DFT results

Crystal	Space group	Case	Method	Remark	Result	lab value
NbW3Se8	P-6m2, no. 187	-	LDA	doubtful	density of states within about 0.4 eV of the Fermi level 0.225 states/eV per atom	-
LaMn2Ge2	I4/mmm, no. 139	+2.25% shear strain between [001] and [100]	PBE	-	density of states within about 0.2 eV of the Fermi level 0.667 states/eV per atom; spin polarisation near the Fermi level -31.81 %; largest spin moment on one atom 2.130 μB; energy relative to the unstrained cell 2.231 meV/atom; shear stress 1.752 GPa	unstrained LaMn2Ge2 (I4/mmm): ordered moment = 3 μB (for Mn, 2 K, neutron diffraction)
B1 LiCl	-	-	GW (G₀W₀@PBE)	-	theoretical band gap 9.06 eV	band gap = 9.4 eV
GeSb2Se4	I-4m2, no. 119	-	PBEsol	-	volume 25.3 Å³/atom	-
Cd3PbS2Se2	Pm, no. 6	-	PBE	-	hole mass (harmonic mean over directions) 0.893 m_e	-
GeSi5C2	R3m, no. 160	+2% biaxial strain in the (0001) plane	PET-OMat-S (machine-learned potential)	-	volume 15.6 Å³/atom	-
BaSrZr2O6	P4/mmm, no. 123	at 12 GPa	PBE	-	mean electron effective mass 0.44 m_e	-
TaNbW2Se8	Pmm2, no. 25	-3.6% biaxial strain in the (010) plane	r2SCAN+D3(BJ)	-	longest distance from Ta to its first shell of neighbours 2.554 Å; strain normal to the (010) plane 1.355 %	-
RbFeMo2O8	P-3m1, no. 164	-3% uniaxial strain along [1-100]	LDA	-	net magnetic moment 0.08 μB/atom	-
Ti3VC2N2	R-3m, no. 166	-1.6% uniaxial strain along [0001]	PBE	-	density of states within about 0.2 eV of the Fermi level 0.425 states/eV per atom; energy relative to the unstrained cell 3.424 meV/atom; uniaxial stress, positive in tension -7.068 GPa	-
Mg2AlTaO6	Fm-3m	-	HSE06@PBE	-	theoretical band gap 3.21 eV	-
NbMoV2O8	Pmmm	-	PBE	-	lattice constant a 2.927 Å; lattice constant b 6.671 Å; lattice constant c 6.754 Å; density 5.272 g/cm³; mean distance to the nearest neighbour 1.977 Å	-
SrLaFe2O6	R32, no. 155	-	PBEsol	-	volume 11.0 Å³/atom	-
NbPCl	P-6m2, no. 187	at 3 GPa	PBE+D3(BJ)	-	volume 17.5 Å³/atom	-
ScCuS2	P3m1	-0.8% uniaxial strain along [0001]	PBEsol	-	lowest optical phonon at the zone centre (negative if imaginary) 109.5 cm⁻¹; mean electronic relative permittivity 11.01; long-wavelength refractive index (mean over directions) 3.317	-
SnSi4Ge5	I-4, no. 82	-0.8% uniaxial strain along [001]	GLLB-SC	-	mean electron effective mass 0.27 m_e	-
ZrSi	Cmmm, no. 65	-	optB88-vdW	-	density of states within about 0.2 eV of the Fermi level 0.474 states/eV per atom; mean Fermi velocity 4.394 10⁵ m/s	-
vacancy-ordered double perovskite Rb2TiCl6	Fm-3m, no. 225	-	r2SCAN	-	formation energy -2.11 eV/atom	formation enthalpy = -1767 kJ/mol
SrMgHfZrO6	Pmm2, no. 25	at 8 GPa	HSE06@PBE	-	theoretical smallest direct gap 4.813 eV	-
cubic Laves phase LaIr2	-	on the lattice of SrIr2	PBEsol	doubtful	density of states within about 0.2 eV of the Fermi level 0.532 states/eV per atom	-
HfNb2Mo3N6	P-6m2	P-6m2 order with 0% unlike pairs	PBEsol	-	density of states within about 0.4 eV of the Fermi level 0.486 states/eV per atom; energy relative to the P3m1 order -6.161 meV/atom	-
LuScAl2O6	I-42m, no. 121	-	PBEsol	without LO-TO splitting	highest zone-center phonon frequency 838 cm-1	-
NbMoN2	P3m1, no. 156	-	PBEsol	-	formation energy -0.60 eV/atom	-
Na2MgGeO4	Pmm2	-	PBEsol	-	theoretical band gap 0.34 eV	-
VGe3	Pm-3n, no. 223	-	PW91	-	net magnetic moment 0.45 μB/atom	-
LaCuOS	P4/nmm	+1% biaxial strain in the (110) plane	PBE	-	volume 17.3 Å³/atom	unstrained LaCuOS (P4/nmm): volume = 17.00 Å³/atom (diffraction)
WMoSe4	Pmmn	-	PBE+D3(BJ)	-	lattice constant a 3.279 Å; lattice constant b 12.76 Å; lattice constant c 5.680 Å; density 8.326 g/cm³; mean distance to the nearest neighbour 2.529 Å; shortest distance from W to its first shell of neighbours 2.528 Å	-
wurtzite SiC	-	+2.4% biaxial strain in the (10-10) plane	GFN1-xTB (tight binding)	-	volume 11.7 Å³/atom	unstrained SiC (P63mc): volume = 10.34 Å³/atom (diffraction)
Sr6GaN5	P63/mcm, no. 193	-	r2SCAN+D3(BJ)	-	bulk modulus 69 GPa	-
Sc2GaAl2N5	R-3m	-	PBEsol	-	static dielectric constant 38.8	-
CuC2N2S2	P-1, no. 2	+2% biaxial strain in the (010) plane, other dimensions held	vdW-DF-cx	-	density of states within about 0.2 eV of the Fermi level 0.287 states/eV per atom; energy relative to the unstrained cell 1.058 meV/atom; mean in-plane stress, positive in tension 0.532 GPa	-
ZnGeO3 ilmenite	-	at 4.5 GPa	GLLB-SC	-	hole mass (harmonic mean over directions) 2.133 m_e	-